Simulation summary

LaNbO4 (I41/a)
functional: GW (G0W0@HSE06)
theoretical VBM–CBM gap: 6.51 eV
expt.: LaNbO4 (C2/c): optical gap = 4.35 eV (from a fit that allows for excitons, at an unstated temperature, by diffuse reflectance, on a powder)